Computed values

With DFT (PBE), we obtain for BAl2AsSb2 [P3m1] a lowest zone-center optical phonon frequency (negative if imaginary) of 48.85 cm⁻¹.
With HSE06@PBE, we obtain for cubic barium zirconium oxide (8 GPa, relaxed from P4mm) a theoretical minimum vertical band gap of 5.344 eV. Experimentally, BaZrO3 (cubic perovskite, Pm-3m) at ambient pressure has a smallest direct gap of 4.86 eV (UV-visible transmittance).
Calculations on MoWO6 [Fm-3m, cubic] ([111] axis strained uniaxially by +1%) with PET-OMat-S (machine-learned potential) yield a strain energy per atom of 0.828 meV atom⁻¹ and a uniaxial normal stress (compression negative) of 1.868 GPa.
With DFT (r2SCAN), we obtain for hafnium(III) nitride [P63/mmc, hexagonal] (remark: doubtful) an average electron speed at the Fermi level of 5.103 10⁵ m/s.
Calculations on zinc tin nitride [P3m1, trigonal] with DFT-LDA yield an enthalpy of formation of -0.26 eV atom⁻¹.
Calculations on GaAlB2As4 [P-42m, tetragonal] with DFT (PBEsol) (remark: without LO-TO splitting) yield a highest phonon wavenumber at q = 0 (without LO–TO splitting) of 606 cm⁻¹.
Calculations on Al3PAs2 [P63mc, hexagonal] with GFN1-xTB (tight binding) yield a mean atomic volume of 21.5 Å³ per atom.
Calculations on Mo2W2S7Se [P3m1, trigonal] with PBE+D3(BJ) yield a lattice parameter a of 3.167 Å, a lattice parameter c of 24.36 Å, a D_calc of 6.776 g/cc, an average nearest-neighbor distance ⟨dNN⟩ of 2.415 Å, a distance from selenium to the closest atom in its first coordination shell of 2.524 Å and a maximum first-shell bond length around selenium of 2.524 Å.
With MACE-MPA-0 (machine-learned potential), we obtain for wurtzite HgSe [P63mc] an enthalpy of formation of -0.21 eV atom⁻¹. In the lab, HgSe (α, F-43m) shows a formation enthalpy of -60 kJ/mol (298.15 K, third-law evaluation, gas flow vapour pressure).
Calculations on AuLi2Ge [F-43m, cubic] with PBE+D3 yield a mean atomic volume of 14.4 Å³ per atom. Experimentally, it has a volume of 14.68 Å³/atom (diffraction).
With PBE+D3(BJ), we obtain for MoSnS4 [P-6m2, hexagonal] (remark: doubtful: the gap is so narrow that the bands may be crossed or inverted) a theoretical band gap of 0.11 eV.
Calculations on fluorite TiO2 [Fm-3m] with DFT (PBEsol) (remark: without LO-TO splitting) yield a highest phonon wavenumber at q = 0 (without LO–TO splitting) of 578 cm⁻¹. Experimentally, TiO2 (rutile, P42/mnm) has a highest zone-centre phonon of 24.78 THz (B2g mode, Raman scattering).